Q: What does HSE06@PBE give for AlGaO3 [R3m] (+1.5% isotropic strain within the (0001) plane)?
A: The computed direct band gap is 4.016 eV.
In the lab, AlGaO3 (alloy, R-3c) shows a band gap of 6.45 eV (film, XPS energy-loss onset).

Task: estimate the PBE0 result for zinc-blende SiGe [F-43m] (at 1 GPa).
Answer: computed direct band gap 3.214 eV

Q: What does GW (G0W0@PBE) give for T2-MgAl2C2 [P-3m1] (+1.6% biaxial strain in the (11-20) plane)?
A: The computed direct band gap is 3.601 eV.

Task: estimate the GW (G0W0@PBE) result for rock-salt NaCl [Fm-3m] (+1.5% biaxial strain in the (001) plane, other dimensions held).
Answer: computed direct band gap 7.965 eV
Experiment gives unstrained NaCl (rocksalt, Fm-3m) a band gap of 8.4 eV (80 K, direct, Γ15(3/2)-Γ1 interband threshold, optical absorption).

Q: What does HSE06@PBE give for ordered ZnS0.5Se0.5 [P3m1] (+0.8% isotropic strain within the (0001) plane)?
A: The computed direct band gap is 2.633 eV.

Task: estimate the PBE+D3 result for 2H-SnS2 [P-3m1].
Answer: computed direct band gap 1.346 eV
Experiment gives it a smallest direct gap of 2.88 eV (CdI2 type (C6), direct transition, optical absorption).

Task: estimate the HSE06@PBE result for GaAlSb2 [P-4m2].
Answer: computed direct band gap 1.141 eV

Task: estimate the HSEsol result for ordered Mg0.5Zn0.5O [P-4m2].
Answer: computed direct band gap 3.570 eV
Measurements on Mg0.5Zn0.5O (alloy, P63mc) find a band gap of 4.5 eV (film).

Q: What does GW (G0W0@PBEsol) give for hexagonal ZnS?
A: The computed direct band gap is 3.418 eV.
In experiments on it, the band gap is 3.91 eV (2H, 2 K, gap at Gamma).

Q: What does PBE give for beta-Cu2BaS2 (+1.5% isotropic strain within the (001) plane)?
A: The computed direct band gap is 0.494 eV.
In experiments on unstrained Cu2BaS2 (α, Pnma), the band gap is 2.3 eV.

Task: estimate the HSE06@PBE result for rutile SnO2 [P42/mnm] (under an applied pressure of 8 GPa).
Answer: computed direct band gap 3.151 eV
As measured, SnO2 (rutile, P42/mnm) at ambient pressure has a band gap of 3.5 eV.

Task: estimate the PBEsol result for GaIn2N3 [P-3m1] (at the lattice parameters of Sc2GaN3).
Answer: computed direct band gap 1.422 eV

Q: What does HSE06 give for ZnBeS2 [P-4m2]?
A: The computed direct band gap is 4.173 eV.

Q: What does GW (G0W0@PBE) give for wurtzite AlN [P63mc] (-2% biaxial strain in the (0001) plane)?
A: The computed direct band gap is 6.146 eV.
Experimentally, unstrained AlN (hexagonal, P63mc) has a band gap of 6.0 eV.

Task: estimate the PBEsol result for In2ScYN4 [I-4m2].
Answer: computed direct band gap 1.343 eV

Task: estimate the GW (G0W0@PBEsol) result for layered CoLiO2 [R-3m] (under an applied pressure of 3 GPa).
Answer: computed direct band gap 1.936 eV